Experiment gives Hg3Bi2S2Cl8 (C2/m) a = 12.938, b = 7.383, c = 9.261 Å (on the paper's own axes). Experiment gives unstrained Hg3Bi2S2Cl8 (monoclinic) a density of 5.744 g/cm³ (X-ray density). Calculations on Hg3Bi2S2Cl8 (space group C2/m) (-3% biaxial strain in the (001) plane) with r2SCAN+D3(BJ) yield a cell parameter a of 12.64 Å, a b-axis lattice constant of 7.204 Å, a lattice constant c of 9.416 Å, a crystal density of 5.844 g/cc, an average nearest-neighbor distance ⟨dNN⟩ of 2.578 Å and a distance from bismuth to the closest atom in its first coordination shell of 2.621 Å. With GGA-PBEsol, we obtain for Ge₃Si₃N₈ (space group R3̄m, No. 166) (-1.2% uniaxial strain along [0001]) a cell parameter a of 5.641 Å, a lattice constant c of 13.71 Å, a crystal density of 5.461 g/cc, an average nearest-neighbor distance ⟨dNN⟩ of 1.878 Å, a distance from germanium to the closest atom in its first coordination shell of 1.866 Å and a first-shell Ge bond distance (max.) of 1.954 Å. Calculations on PdCr2RuP4 (space group P-3m1) (-2.4% biaxial strain in the (0001) plane) with GGA-PBE yield a cell parameter a of 3.265 Å, a lattice constant c of 11.76 Å, a crystal density of 6.660 g/cc, an average nearest-neighbor distance ⟨dNN⟩ of 2.356 Å, a distance from phosphorus to the closest atom in its first coordination shell of 2.316 Å and a first-shell P bond distance (max.) of 2.721 Å. When MgBe2N2 (P-3m1) is measured, a = 2.955, c = 5.088 Å (diffraction). With r²SCAN, we obtain for MgBe₂N₂ (space group P3̄m1, No. 164) a cell parameter a of 2.939 Å, a lattice constant c of 5.060 Å, a crystal density of 3.085 g/cc and an average nearest-neighbor distance ⟨dNN⟩ of 1.851 Å. Calculations on MgLiSn (space group F4̄3m, No. 216) (+2% uniaxial strain along [111]) with GGA-PBEsol yield a cell parameter a of 6.365 Å, a crystal density of 3.864 g/cc, an average nearest-neighbor distance ⟨dNN⟩ of 2.749 Å, a distance from lithium to the closest atom in its first coordination shell of 2.749 Å, a first-shell Li bond distance (max.) of 2.779 Å and a mean ε_trans of -0.495 %. Calculations on Li₂Ni₂SeO₆ (space group C2/m, No. 12) with PBE+U yield a cell parameter a of 5.144 Å, a b-axis lattice constant of 8.774 Å, a lattice constant c of 5.128 Å and a conventional unit cell angle β of 106.9 °. Calculations on MgZnO2 (space group Cm) (-0.5% biaxial strain in the (010) plane) with GGA-PBEsol yield a cell parameter a of 11.71 Å, a b-axis lattice constant of 3.286 Å, a lattice constant c of 7.583 Å, a crystal density of 4.280 g/cc, an average nearest-neighbor distance ⟨dNN⟩ of 1.966 Å and a distance from zinc to the closest atom in its first coordination shell of 1.965 Å. With GGA-PBE, we obtain for TiZr₂O₆ (space group Immm, No. 71) (at 3 GPa) a cell parameter a of 3.562 Å, a b-axis lattice constant of 5.008 Å, a lattice constant c of 10.56 Å, a crystal density of 5.756 g/cc, an average nearest-neighbor distance ⟨dNN⟩ of 2.128 Å and a distance from zirconium to the closest atom in its first coordination shell of 2.173 Å. Experimentally, MgAg (Pm-3m) has a = 3.287 Å (CsCl type (B2)) and a density of 6.111 g/cm³ (beta', single crystal, 77 K). With GGA-PBEsol, we obtain for beta′-MgAg a cell parameter a of 3.283 Å, a crystal density of 6.203 g/cc, an average nearest-neighbor distance ⟨dNN⟩ of 2.843 Å, a distance from silver to the closest atom in its first coordination shell of 2.843 Å and a first-shell Ag bond distance (max.) of 2.843 Å. Calculations on Cd₂HgZnS₄ (space group P3m1, No. 156) (P3m1 order with 20% unlike pairs) with GGA-PBEsol yield a cell parameter a of 4.044 Å, a lattice constant c of 13.29 Å, a crystal density of 5.460 g/cc and an average nearest-neighbor distance ⟨dNN⟩ of 2.450 Å. As measured, unstrained Si3N4 (phase not stated) has a density of 3.1 g/cm³ (bulk). Calculations on willemite-II Si₃N₄ (+1% biaxial strain in the (111) plane) with GGA-PBE yield a cell parameter a of 6.523 Å, a crystal density of 3.358 g/cc, an average nearest-neighbor distance ⟨dNN⟩ of 1.761 Å, a distance from nitrogen to the closest atom in its first coordination shell of 1.760 Å, a first-shell N bond distance (max.) of 1.770 Å and a lattice strain perpendicular to the (111) planes of -0.408 %. Calculations on SrCoMn₃O₈ (space group R3̄m, No. 166) with PBE+U yield a cell parameter a of 5.886 Å and a lattice constant c of 18.12 Å.